Relaxed structures from a DFT study of Mg on Hf's site in HfSiO4 (I41/amd)

They can include metastable forms and reference structures, such as a clean host or a free molecule. Learned potentials proposed many of the starting structures, and made any amorphous part.

A periodic cell (Hf15MgO64Si16, charge +2), relaxed in HSE06 with forces of up to 0.25 eV/Å left:
96
Lattice="6.5812 -6.5812 5.9708 6.5812 6.5812 5.9708 -6.5812 -6.5812 5.9708" pbc="T T T"
O -1.227 -1.508 2.609
O 1.223 -1.505 2.61
Si -0.005 -1.578 3.649
Hf 3.279 1.673 3.738
O 0.004 -3.156 4.117
O 3.202 -2.872 4.135
O 3.296 -0.418 4.191
O 0.015 -0.584 4.896
Si 3.125 -1.665 5.177
Hf 0 -5.095 5.295
O 4.486 -4.934 5.642
O -4.49 -4.928 5.656
O -2.064 -4.936 5.663
O 2.058 -4.941 5.665
O 4.572 1.64 5.661
O 2.107 1.654 5.653
O 6.545 -0.236 5.94
O 4.46 -1.693 6.241
O 2.001 -1.715 6.307
Si -3.285 -4.93 6.737
Si 3.286 -4.93 6.726
Si 3.331 1.633 6.722
Hf 6.568 5.037 6.706
Hf -0.026 -1.56 6.846
O -0.001 -3.688 7.034
Mg 6.868 -1.997 6.952
O 6.581 -6.161 7.145
O -0.001 -6.138 7.194
O 6.551 -3.822 7.176
O 6.582 2.874 7.21
O 3.313 0.366 7.731
O -3.263 -6.143 7.817
O 3.259 -6.128 7.821
O -3.302 -3.729 7.825
O 3.345 -3.693 7.778
O 3.332 2.832 7.813
Hf -3.301 -8.224 8.178
Hf 3.289 -8.227 8.212
Si 0.004 -4.849 8.183
Si 6.575 -4.987 8.256
Hf 3.32 -1.652 8.291
O -1.234 -8.245 8.667
O 1.207 -8.238 8.654
O 7.835 -1.652 8.727
O -1.216 -1.585 8.655
O 1.207 -1.588 8.667
O 5.348 -1.633 8.656
Si 6.582 2.324 8.712
O 5.376 -5.021 9.346
O 7.782 -5.001 9.339
O -1.195 -4.807 9.277
O 1.21 -4.792 9.272
O 5.337 1.484 9.258
O 7.821 1.474 9.255
Si -0.007 -8.395 9.669
Hf 3.307 -4.954 9.718
Si 6.562 -1.667 9.703
Si -0.008 -1.516 9.719
Hf 3.287 1.645 9.726
Hf 9.882 1.604 9.709
O 3.335 -9.437 10.109
O 3.264 -7.021 10.136
O 3.279 -2.87 10.145
O 9.889 -2.869 10.146
O 3.282 -0.436 10.138
O 9.881 -0.435 10.144
O -0.011 -6.85 10.61
O 6.554 -2.888 10.793
O -0.01 -2.724 10.807
O 6.563 -0.494 10.848
O -0.013 -0.342 10.803
O 0.016 -9.402 10.859
Hf 0.004 -4.662 11.116
Si 3.318 -8.241 11.218
Hf 6.583 -4.933 11.225
Si 9.862 -1.651 11.208
Si 3.289 -1.649 11.21
Hf -0.003 -11.461 11.258
O 2.013 -4.959 11.642
O 4.471 -4.94 11.621
O 4.579 -8.287 12.244
O 2.152 -8.224 12.318
O 8.652 -1.651 12.294
O 2.069 -1.644 12.27
O 4.496 -1.646 12.296
O 11.076 -1.648 12.282
Si 3.258 -4.943 12.702
Hf 6.58 -1.669 12.685
O 6.579 -6.104 13.132
O 6.583 -3.703 13.116
O 3.34 -6.15 13.776
O 3.24 -3.719 13.764
Hf 3.255 -8.221 14.192
Si 6.587 -4.893 14.214
O 5.374 -4.863 15.278
O 7.808 -4.901 15.267

A periodic cell (Hf15MgO64Si16, charge +2), relaxed in DD-RSH-CAM with forces of up to 0.14 eV/Å left:
96
Lattice="6.5812 -6.5812 5.9708 6.5812 6.5812 5.9708 -6.5812 -6.5812 5.9708" pbc="T T T"
O -1.2 -1.693 2.65
O 1.192 -1.687 2.65
Si -0.006 -1.632 3.737
Hf 3.264 1.671 3.737
O 3.245 -2.873 4.149
O 3.276 -0.434 4.166
O 0.01 -2.95 4.656
O 0.01 -0.467 4.833
Si 3.139 -1.66 5.168
Hf 0 -4.983 5.328
O 4.495 -4.938 5.65
O 2.082 -4.95 5.675
O -4.496 -4.946 5.654
O -2.088 -4.942 5.67
O 4.564 1.625 5.659
O 2.119 1.651 5.652
O 4.488 -1.698 6.216
O 2.047 -1.665 6.317
Si -3.298 -4.939 6.738
Si 3.298 -4.933 6.734
Si 3.331 1.632 6.721
Hf 6.568 5.021 6.714
Hf -0.026 -1.603 6.751
Mg 6.86 -2.022 6.962
O 0 -3.705 7.109
O 6.581 2.796 7.11
O 6.576 -6.203 7.199
O -0.002 -6.134 7.181
O 6.572 -3.858 7.153
O -3.299 -6.145 7.814
O 3.295 -6.129 7.822
O -3.306 -3.74 7.819
O 3.338 -3.702 7.783
O 3.348 0.396 7.761
O 3.316 2.83 7.803
Hf -3.303 -8.232 8.187
Hf 3.29 -8.235 8.214
Si 0.002 -4.888 8.198
Si 6.576 -4.99 8.26
Hf 3.304 -1.649 8.294
Si 6.583 2.21 8.549
O 1.203 -8.244 8.636
O -1.208 -1.583 8.622
O 1.201 -1.586 8.644
O 5.357 -1.614 8.646
O -1.227 -8.249 8.651
O 7.828 -1.626 8.722
O 5.378 -4.976 9.336
O 7.778 -4.965 9.333
O -1.197 -4.851 9.276
O 1.207 -4.838 9.271
O 5.344 1.667 9.302
O 7.818 1.654 9.298
Si -0.005 -8.412 9.646
Hf 3.32 -4.952 9.717
Si 6.563 -1.622 9.702
Si -0.013 -1.526 9.687
Hf 9.921 1.615 9.717
Hf 3.247 1.651 9.73
O 3.291 -9.437 10.118
O 3.275 -7.034 10.126
O 3.265 -2.853 10.142
O 9.901 -2.857 10.144
O 3.276 -0.437 10.138
O 9.889 -0.434 10.144
O 0.002 -6.883 10.599
O 0.012 -9.431 10.817
O 6.555 -2.835 10.793
O -0.011 -2.73 10.776
O -0.013 -0.368 10.797
O 6.561 -0.43 10.813
Hf 0.003 -4.677 11.063
Hf -0.001 -11.481 11.245
Si 3.305 -8.242 11.214
Hf 6.582 -4.916 11.22
Si 3.281 -1.642 11.211
Si 9.871 -1.645 11.206
O 2.021 -4.954 11.633
O 4.459 -4.937 11.618
O -0.022 -6.836 11.878
O 4.546 -8.246 12.248
O 2.145 -8.242 12.312
O 2.069 -1.644 12.277
O 4.479 -1.638 12.291
O 8.666 -1.642 12.285
O 11.079 -1.646 12.285
Si 3.255 -4.938 12.696
Hf 6.58 -1.65 12.655
O 6.58 -6.115 13.108
O 6.581 -3.711 13.113
O 3.288 -6.131 13.781
O 3.259 -3.724 13.757
Hf 3.263 -8.22 14.179
Si 6.583 -4.916 14.187
O 5.383 -4.895 15.261
O 7.792 -4.918 15.253
